Simulation summary

r2SCAN run on Cu₄GaVO₈ (copper gallium vanadium oxide) [#119] (remark: doubtful) finished: V/N = 10.9 A^3/atom
PET-OMAD-S (machine-learned potential) run on NiAl₂In intermetallic [#10], (001)-plane biaxial strain: -2.4% finished: V/N = 15.9 A^3/atom
PBE run on ordered Ta₀.₅Nb₀.₅N [#174] finished: V/N = 11.5 A^3/atom
PBE run on LaY intermetallic [#166] finished: V/N = 34.5 A^3/atom
PBEsol run on AuGaAlSb₃ (gold gallium aluminum antimonide) [#44] finished: V/N = 28.7 A^3/atom
PBEsol run on Li₂HCl [#166], uniaxial strain ε = +3% along [1-100] finished: V/N = 12.9 A^3/atom
r²SCAN+rVV10 run on t-tellurium, uniaxial strain ε = +2.4% along [0001] finished: V/N = 34.2 A^3/atom; vs expt.: unstrained Te (P3121): volume = 33.99 Å³/atom (diffraction)
LDA run on cubic perovskite BZO, initial space group: Pm-3m finished: V/N = 14.3 A^3/atom; vs expt.: volume = 14.73 Å³/atom (diffraction)
r2SCAN run on C [Fd-3m] finished: V/N = 5.7 A^3/atom; vs expt.: volume = 5.67 Å³/atom (313 K, diffraction)
PBE+D3 run on BiInGa₂O₆ (bismuth indium gallium oxide) [#146] finished: V/N = 12.4 A^3/atom
SevenNet-0 (machine-learned potential) run on A15 Ta₃Au, (110)-plane biaxial strain: -1.5% finished: V/N = 17.9 A^3/atom; vs expt.: unstrained Ta3Au (Pm-3n): volume = 17.78 Å³/atom (diffraction)
PBEsol run on Y₂NiAlO₆ (yttrium nickel aluminum oxide) [#148], (0001)-plane biaxial strain: +1% finished: V/N = 10.3 A^3/atom
PBEsol run on ordered SnGe₁.₅Si₀.₅N₄ [#8] finished: V/N = 10.8 A^3/atom
SevenNet-l3i5 (machine-learned potential) run on ordered Zr₁.₅Ti₁.₅InC [#115] finished: V/N = 17.3 A^3/atom
SCAN run on In₃AlGa₂N₆ (indium aluminum gallium nitride) [#157] finished: V/N = 13.2 A^3/atom
PET-OMAD-S (machine-learned potential) run on ordered Sn₀.₅GeSi₁.₅N₄ [#5] finished: V/N = 11.0 A^3/atom
LDA run on InBAs2 [P-4m2], +1.5% biaxial strain in the (001) plane finished: V/N = 20.0 A^3/atom
PET-OMat-S (machine-learned potential) run on ThNi5 [P6/mmm] finished: V/N = 13.9 A^3/atom; vs expt.: volume = 13.96 Å³/atom (diffraction)
PBEsol run on CsPbCl3 [R3m], +0.5% biaxial strain in the (0001) plane finished: V/N = 35.5 A^3/atom; vs expt.: unstrained CsPbCl3 (Pm-3m): volume = 35.22 Å³/atom (diffraction)
TPSS run on MgPtAgGa intermetallic [#216] finished: V/N = 16.2 A^3/atom
EAM (force field) run on NiMo₃ intermetallic [#10] finished: V/N = 15.0 A^3/atom
PET-MAD-S 1.6 (machine-learned potential) run on YSc₂Ga₃N₆ (yttrium scandium gallium nitride) [#156] finished: V/N = 10.8 A^3/atom
PET-OMat-S (machine-learned potential) run on RuSbAs [#31] finished: V/N = 19.5 A^3/atom
PBE+U run on Gd₂VC₄ (gadolinium vanadium carbide) [#72] finished: V/N = 14.1 A^3/atom
r2SCAN run on ordered LaSe₀.₇₅S₀.₂₅ [#221] finished: V/N = 27.8 A^3/atom
PBE run on KNaO (potassium sodium oxide) [#216], at p = 5 GPa finished: V/N = 16.9 A^3/atom
MACE-MPA-0 (machine-learned potential) run on Mg₂HfSiO₆ [#146] finished: V/N = 10.3 A^3/atom
PBE run on Ge3SiO8 [P2/m], +1.6% uniaxial strain along [001] finished: V/N = 9.4 A^3/atom
PBE run on Ba₂ScTaO₆ (barium scandium tantalum oxide) [#25], uniaxial strain ε = -3% along [100] finished: V/N = 14.2 A^3/atom
MACE-MPA-0 (machine-learned potential) run on ordered NaMnP₀.₅As₀.₅ [#99] (remark: doubtful: it relaxed to a cell whose proportions differ from the given one's by over 8%) finished: V/N = 18.1 A^3/atom
PBEsol run on ordered Mg₀.₅Cd₀.₅Se₀.₇₅Te₀.₂₅ [#156] finished: V/N = 28.8 A^3/atom
PBE+U run on KMnPtF₅ (potassium manganese platinum fluoride) [#74] finished: V/N = 16.6 A^3/atom